At the r2SCAN, with a core hole level, Nb2Sn2O7 (C2/m) shows a mean O 1s BE (with core hole) of 529.64 eV and a ΔE_B of O 1s (max − min over sites) of 0.50 eV.

At the r2SCAN+rVV10 level, Ca10As4O3 (I4/mmm) shows a density ρ of 3.47 g/cm^3, an energy above the convex hull of competing phases of 130 meV/atom, a cohesive energy of 4.41 eV per atom and an electronic density of states at the Fermi level N(E_F) of 0.37 per eV per atom.

At the DFT-r2SCAN level, Ca2Pd2Bi (Fdd2) shows a middle principal plasma frequency normalised by the highest of 0.98, a fraction of incident solar radiation absorbed by a flat surface of 47 %, a daylight transmittance at a film thickness of 10 nm of 34 %, a −ε_1/ε_2 at 633 nm of 0.09, an optical reflectivity at a wavelength of 633 nm of 51 % and a polarization contrast in reflectance at 633 nm of 7 points.

According to phonons at Γ and the response to a field (r2SCAN), aluminum tantalate (C2/m) has a static dielectric constant ε_s (AMSET input) of 11.1 and an effective polar phonon energy of 88 meV.

At the rev-vdW-DF2 level, Y2N (R-3m) shows an E_form of -1.2 eV per atom.

According to DFT-r2SCAN, TiHfN2 (P4/mmm) has a density ρ of 9.90 g/cm^3, an energy above the convex hull of competing phases of 46 meV/atom, a cohesive energy of 7.04 eV per atom and an electronic density of states at the Fermi level N(E_F) of 0.40 per eV per atom.

According to r2SCAN, from the Fermi surface, Hf2Te3 (R-3) has a ⟨ħω_p⟩ of 2.65 eV.

According to r2SCAN+U, with HSE06's ε∞, cobalt manganite (I41/amd) has a static ε_r of 12.

At the Boltzmann equation in r2SCAN level, stannite-type CdCu2SiTe4 (temperature: 300, grain: 50) shows a Tr(κ_L)/3 at 300 K from DFT (r2SCAN) and the Boltzmann transport equation of 4.87 W/m·K, a lattice contribution to the thermal conductivity along the least conducting axis at 300 K, calculated by solving the BTE with the r²SCAN functional of 4.11 W/m·K, a lattice thermal conductivity anisotropy ratio κ_max/κ_min at 300 K (BTE, r2SCAN) of 1.28, a mean ratio of phonon line width to phonon frequency at 300 K (DFT-BTE, r2SCAN) of 1.52 %, a Wigner coherence term as a fraction of the total lattice thermal conductivity at 300 K (r2SCAN, Boltzmann transport) of 1.97 % and an average lattice thermal conductivity at 300 K for a grain size of 50 nm (BTE, r2SCAN) of 1.88 W/m·K.

According to Boltzmann equation in the hybrid HSE06, Ti3PbO7 (P21/m) has a fractional contribution of the wave-like channel to κ_ph at T = 300 K (BTE, HSE06 force constants) of 31.55 %, a κ_ph anisotropy ratio (max/min, 300 K, HSE06-BTE) of 2.33, a smallest eigenvalue of the HSE06 κ_l tensor at 300 K of 1.66 W/m·K, a mean ratio of phonon linewidth to phonon frequency at 300 K from the Boltzmann equation with HSE06 force constants of 4.38 % and a HSE06-BTE ⟨κ_l⟩ at 300 K of 2.60 W/m·K.

According to DFT-r2SCAN, Mn3Ge2 (R-3m) has a cell volume per atom of 15 A^3/atom.

At the DFT-r2SCAN level, the (100) face of InAu2Y2 (P4/mbm) shows a work function of 4.1 eV.

According to DFT-r2SCAN, Al4Th3 (Immm) has a cell volume per atom of 26 A^3/atom.

According to DFT-HSE06, Al2BaSb2O7 (R32) has an ion-clamped dielectric constant of 3.12, a min ω_opt(Γ) of 47 cm^-1 and a highest optical phonon frequency for q → 0 including the nonanalytic term of 1019 cm^-1.

According to DFT-r2SCAN, SrP2 (P21/c) has a κ_L along a at 300 K (BTE, r2SCAN) of 1.60 W/m·K, a lattice contribution to the thermal conductivity along b at 300 K (Boltzmann transport, r2SCAN meta-GGA) of 1.26 W/m·K, a lattice thermal conductivity κ_L in the c direction at 300 K from the phonon BTE with the r2SCAN functional of 1.42 W/m·K, a r2SCAN BTE mean free path Λ_50 at 50% thermal conductivity accumulation at 300 K of 25.6 nm, a mean κ_lat at 300 K with no phonon–isotope scattering (r2SCAN phonon BTE) of 1.43 W/m·K and a r2SCAN BTE 4ph share of heat-carrying phonon scattering at T = 300 K of 5.1 %.

According to DFT-r2SCAN, Ga3InN4 (Cm) has a bulk elastic modulus of 177 GPa.

At the DFT-r2SCAN level, Ga12NiHo4 (Im-3m) shows a middle principal plasma frequency normalised by the highest of 1, a fraction of incident solar radiation absorbed by a flat surface of 32 %, a daylight transmittance at a film thickness of 10 nm of 13 %, a −ε_1/ε_2 at 300 nm of 0.53, an optical reflectivity at a wavelength of 300 nm of 56 % and a polarization contrast in reflectance at 300 nm of 0 points.

At the DFT-r2SCAN level, the (012) surface of Al8SiO14 (Pmc21) (remark: may be polar) shows a γ_surf of 1.6 J/m2.

Experiment gives Bi3Se4 (R-3m) a formation enthalpy of -204.5 kJ/mol (powder, 298 K, EMF of concentration cells). According to optB86b-vdW, Bi3Se4 (R-3m) has an E_form of -0.3 eV per atom.

At the r2SCAN+rVV10 level, BiTeO3I (P21/c) shows an E_form of -1.1 eV per atom.

According to r2SCAN+rVV10, CuSi2P3 (Cc) has a computed minimum direct energy gap of 0.49 eV.

According to DFT-r2SCAN, RbCu2VS4 (Ama2) has a density ρ of 3.54 g/cm^3, an energy above the convex hull of competing phases of -19 meV/atom and a cohesive energy of 4.11 eV per atom.

At the DFT-r2SCAN level, the (100) surface of Lu2WO6 (P2/c) shows a γ_surf of 1.3 J/m2.

According to DFT-r2SCAN, Zn2Ni6C (Fm-3m) has a computed E_gap of 0.0 eV.

At the r2SCAN+rVV10 level, LiN2 (P63/mmc) shows an E_form of -0.3 eV per atom.

According to r2SCAN, with independent particles, Ir2USi2 (I4/mmm) has an optical constant k of the film at 193 nm of 1.98 and a film n at 193 nm of 2.38.

At the DFT-r2SCAN level, ZnMg3Se4 (P-43m) (temperature: 300, grain: 1) shows a lattice thermal conductivity κ_L in the c direction at 300 K from the phonon BTE with the r2SCAN functional of 16.21 W/m·K.

At the DFT-PBEsol level, the (110) surface of NbPt2 (Immm) shows a work function of 5.0 eV.

At the r2SCAN+rVV10 level, Be4CdTe5 (I-4m2) shows a density ρ of 5.31 g/cm^3, an energy above the convex hull of competing phases of 34 meV/atom and a cohesive energy of 3.38 eV per atom.

According to DFT-r2SCAN, the (0001) surface of Al6C3N2 (R-3m) has an ionization potential of 4.8 eV.

At the r2SCAN+rVV10 level, Y2Ge (P-62m) shows a density ρ of 5.42 g/cm^3, an energy above the convex hull of competing phases of 41 meV/atom, a cohesive energy of 5.06 eV per atom and an electronic density of states at the Fermi level N(E_F) of 0.33 per eV per atom.

At the isotropic Eliashberg theory in PBEsol level, Sn3Ba (P63/mmc) shows an isotropic Eliashberg T_c of 1.5 K.